DFT results

InGaN₂(010) surface (Cm, #8), 15.1 Å thick film
functional: HSE06@PBE
CBM depth below vacuum: 4.47 eV

CaF₂(111) surface (Fm3̄m, #225), 15.9 Å thick film
functional: DFT-PBE
CBM depth below vacuum: 1.40 eV

wurtzite InSb (P63mc), (11-20) surface, 7.0 Å film
functional: DFT (LDA)
CBM depth below vacuum: 4.27 eV
observed: InSb (F-43m): electron affinity 4.59 eV

MoSSe, sheet
functional: DFT-r2SCAN
CBM depth below vacuum: 4.21 eV